formula & symmetry & system & theory & remark & result & measured \\
\hline
calcium ferrite-type CaAl2O4 & - & (001) plane strained biaxially by +3% & rigid-ion Morse (force field) & - & total energy per atom referenced to zero strain 17.67 meV/atom; average of the two in-plane principal stresses (tension taken as positive) 9.539 GPa & - \\
TaV3Cu4 & Pmm2, #25 & - & r2SCAN & - & mean atomic volume 13 Å³ per atom & - \\
hcp Cu & P63/mmc & +1.5% biaxial strain in the (0001) plane & ADP (force field) & without LO-TO splitting & top zone-centre optical mode 265 1/cm & - \\
PtCo3Ni & R3m, #160 & ε_[010] = +1.5%, uniaxial & PBEsol & - & magnetic moment 1.2 μB per atom & - \\
TiCdMg2 & P4/mmm & - & vdW-DF & - & mean atomic volume 21 Å³ per atom & - \\
LaCuAl & P-6m2 & - & optB88-vdW & - & bulk modulus 62 GPa & - \\
R-diniobium pentoxide & - & (010) plane strained biaxially by -2% & HSE06 & - & lattice parameter a 12.58 Å; lattice parameter b 3.863 Å; c-axis length 3.887 Å; crystallographic density D_x 4.675 g/cm3; average nearest-neighbor distance 1.847 Å; shortest O–neighbor distance in the first coordination shell 1.767 Å & unstrained Nb2O5 (phase not stated): density = 4.55 g/cm³ \\
Mn4SiC2As & P-6m2, #187 & - & r2SCAN & not the ground state; doubtful & orbital moment of the most magnetic element 0.007 μB & - \\
Co2NiGe & P4/mmm, #123 & - & LDA & doubtful: it relaxed to a cell whose proportions differ from the given one's by over 8% & mean atomic volume 10 Å³ per atom & - \\
PbCu2O2 & I41/amd, #141 & - & PBEsol+U & - & mean atomic volume 15 Å³ per atom & PbCu2O2 (C2/c): volume = 15.08 Å³/atom (diffraction) \\
TaNb3N4 & Pmm2 & - & PBEsol & - & density of states N(E) averaged over approximately E_F ± 0.4 eV 0.205 states/eV per atom & - \\
ScPt6Cd & P4/mmm, #123 & - & WC & - & density of states N(E) averaged over approximately E_F ± 0.2 eV 0.843 states/eV per atom & - \\
MgCs2SiTeSe3 & Cm, #8 & - & r2SCAN & - & calculated E_g^dir 2.992 eV & - \\
Ir2CoAl2 & I4/mmm & - & r2SCAN & - & magnetic moment 0.6 μB per atom & - \\
C8H5BrN2O6 & P-1, #2 & - & rVV10 & doubtful & harmonic mean of the directional hole effective masses 5.852 m_e & - \\
RhRu7 & Fm-3m, #225 & using the RhCo7 cell parameters & PBEsol & - & average nearest-neighbor distance 2.493 Å; mean bond length between the Ru site and its 12 nearest neighbours 2.493 Å & - \\
SbMnSe5 & P21/m, #11 & - & HSE06 & - & magnetic moment 0.5 μB per atom & - \\
Sn3Hg3Se2Te4 & Cm, #8 & - & r2SCAN & - & density of states N(E) averaged over approximately E_F ± 0.4 eV 0.357 states/eV per atom & - \\
isoferroplatinum (FePt3) & - & (001) plane strained biaxially by -1.6% & PBEsol+SOC & not the ground state & density of states N(E) averaged over approximately E_F ± 0.2 eV 1.139 states/eV per atom; largest local magnetic moment (spin contribution) 3.135 μB; largest orbital moment magnitude on any atom 0.079 μB & unstrained FePt3 (Pm-3m): ordered moment = 3.3 μB (for Fe, neutron diffraction) \\
C3H6Se & P21/c, #14 & - & LDA & doubtful: it includes the strain energy of another functional's geometry & heat of formation -0.1 eV atom⁻¹ & - \\
ordered Sc0.25Al0.75N & P-43m, #215 & - & PBEsol & - & Poisson's ratio ν_H in the Hill approximation 0.312; v_L (polycrystal) 9.358 km/s; shear sound speed (polycrystalline) 4.889 km/s; Debye temperature Θ_D from the average sound velocity 723.0 K & - \\
C4H5F3O3 & P-1 & at 1.5 GPa & rMS-RPBEl & - & calculated E_g^dir 5.459 eV & - \\
LaAsSb & P4/nmm, #129 & - & PET-OMat-S (machine-learned potential) & - & largest normal-mode wavenumber at the simulation cell's Brillouin-zone center 141.1 1/cm & - \\
BaMgPH & P4/nmm & on the lattice of BaMgAsH & HSE06 & - & calculated band gap 2.2 eV & - \\
ScAgHfSe4 & Imma, #74 & - & r2SCAN & - & lattice parameter a 7.863 Å; lattice parameter b 7.950 Å; c-axis length 11.21 Å; crystallographic density D_x 6.132 g/cm3; average nearest-neighbor distance 2.624 Å & - \\
ordered WSe0.5Te1.5 & Pm, #6 & (001) plane strained biaxially by +2.25% & rev-vdW-DF2 & - & density of states N(E) averaged over approximately E_F ± 0.2 eV 0.253 states/eV per atom; total energy per atom referenced to zero strain 11.99 meV/atom; average of the two in-plane principal stresses (tension taken as positive) 3.208 GPa & - \\
Mo4AlRuN2 & P-6m2, #187 & ε_[11-20] = -1%, uniaxial & MACE-MPA-0 (machine-learned potential) & - & mean atomic volume 12 Å³ per atom & - \\
Sc3Hf3MnTeSe & P-6, #174 & nonmagnetic calculation & HSE06 & - & density of states N(E) averaged over approximately E_F ± 0.4 eV 0.756 states/eV per atom & - \\
ordered Ta0.5Nb0.5W2Mo & P-4m2, #115 & - & PET-OMat-S (machine-learned potential) & - & bulk modulus 258 GPa & - \\
VPtS4 & Cm, #8 & up-up-down spin configuration & r²SCAN+D3(BJ) & - & largest local magnetic moment (spin contribution) 1.094 μB; E − E(FM start) 46.70 meV per V atom & - \\
TiMnSb & P4/nmm, #129 & - & r2SCAN & - & heat of formation -0.2 eV atom⁻¹ & - \\
TiWAl6 & C2/m, #12 & - & EAM (force field) & doubtful: it relaxed to a cell whose proportions differ from the given one's by over 8% & bulk modulus 81 GPa & - \\